Simulation summary

MoSn<sub>3</sub>S<sub>4</sub>Te<sub>4</sub> in Cm, neutral Mo self-interstitial (Mo<sub>i</sub>), supercell of 24 atoms
functional: HISS
DOS within ~0.4 eV of E<sub>F</sub>: 0.187 states/eV per atom

Sc<sub>2</sub>HfB<sub>6</sub> in P6/mmm, (10-10)-oriented surface, 4.7 Å thin film
functional: DFT-r2SCAN
mean nearest-neighbour (NN) spacing: 1.978 Å
slab thickness d between the centres of the outermost atoms: 3.401 Å
shortest nearest-neighbor distance: 1.674 Å

Ta₂WVS₈ in P3m1, trigonal, neutral vacancy on the sulfur sublattice (v_S) (site 1 of 8), 36-atom simulation cell, with respect to the elemental phases
functional: rVV10
E<sub>f</sub>: 3.0 eV

AlIn4GaP4As2 in Cm
functional: MACE-MPA-0 (machine-learned potential)
average volume per atom: 26 Å^3/atom

Ta<sub>2</sub>Mo<sub>3</sub> in I4/mmm, neutral antisite Mo on the Ta sublattice (MoTa), supercell of 25 atoms
functional: DFT-PBEsol
DOS within ~0.4 eV of E<sub>F</sub>: 0.514 states/eV per atom

YCo<sub>4</sub>Sn<sub>6</sub> in I-42m
functional: DFT-r2SCAN
average volume per atom: 19 Å^3/atom

Ta<sub>2</sub>MoN<sub>3</sub> in P-62m, neutral Mo-site vacancy (VMo), supercell of 36 atoms
functional: DFT-r2SCAN
DOS within ~0.4 eV of E<sub>F</sub>: 0.270 states/eV per atom

TaRh<sub>2</sub>Zn in I4/mmm, (1 0 0)-oriented surface, 8.1 Å thin film
functional: DFT-r2SCAN
DOS within ~0.2 eV of E<sub>F</sub>: 0.719 states/eV per atom

Pt<sub>5</sub>S<sub>4</sub>Se<sub>3</sub>Te<sub>3</sub> in P1, As at the S position (AsS) (site 4 of 4), 1/8 substitution
functional: r2SCAN+D3(BJ)
substitution energy E<sub>sub</sub>: 0.3 eV

Ca<sub>4</sub>RuO<sub>6</sub> in R-3c
functional: DFT-r2SCAN
magnetization M: 0.2 Bohr magnetons per atom

RuIr<sub>3</sub> in Pm-3m, (1 1 1)-oriented surface, 11.0 Å thin film
functional: DFT (LDA)
remark: doubtful: it includes the strain energy of another functional's geometry
γ<sub>surf</sub>: 3.0 J/m^2

Pd3Ag in Cmmm, Cd substituting for Pd (next to 4 Ag and 8 Pd), 1 in 27
functional: r2SCAN+D3(BJ)
substitution energy E<sub>sub</sub>: -1.1 eV

Na<sub>2</sub>H<sub>2</sub>Cl<sub>3</sub>F in Pm
functional: DFT-r2SCAN
m<sub>e</sub>*: 0.47 m₀

WCr in Pm-3m, (110) surface, 8.5 Å film
functional: DFT (LDA)
work function φ: 5.1 eV

Ir<sub>3</sub>Zn<sub>2</sub>Ga in Cmmm, (0 1 0)-oriented surface, 19.1 Å thin film
functional: DFT-r2SCAN
work function φ: 5.0 eV

Ag<sub>2</sub>CdSiS<sub>4</sub> in Pmn2<sub>1</sub>
functional: TPSSh
calculated maximum bandgap in the neighbourhood of the Fermi energy: 1.967 eV
calculated HOMO-LUMO gap: 1.967 eV
measured: band gap 2.56 eV (powder, diffuse reflectance)

La<sub>3</sub>AuS<sub>6</sub> in P-1, (1 1 0)-oriented surface, 10.7 Å thin film
functional: DFT-PBEsol
remark: doubtful: the cells may differ in a second way, such as a distortion that only some of them made, so their differences needn't come from the stated change
EA: 4.6 eV

Hf<sub>2</sub>Ta<sub>5</sub>C<sub>7</sub> in R-3m
functional: DFT-r2SCAN
DOS within ~0.4 eV of E<sub>F</sub>: 0.269 states/eV per atom

Ba<sub>3</sub>LaO<sub>4</sub> in C2/m
functional: DFT-PBEsol
bulk modulus B: 86 GPa

PtTe2, Ti substituting for Pt in a sheet, 1 in 12
functional: DFT-PBEsol
remark: doubtful
substitution energy E<sub>sub</sub>: -0.4 eV

USb in Pm-3m, (110) surface, 7.8 Å film
functional: DFT-r2SCAN
magnetization M: 1.6 Bohr magnetons per atom

2H-CuAlO<sub>2</sub> in P6<sub>3</sub>/mmc, (10-10)-oriented surface, 7.4 Å thin film
functional: DFT-r2SCAN
γ<sub>surf</sub>: 1.1 J/m^2

InB<sub>4</sub>Sb<sub>5</sub> in Cm
functional: DFT-HSE06
DOS within ~0.4 eV of E<sub>F</sub>: 0.089 states/eV per atom

BaSr<sub>4</sub>Ca<sub>8</sub> in C2/m, (1 1 0)-oriented surface, 10.3 Å thin film
functional: optB88-vdW
work function φ: 2.7 eV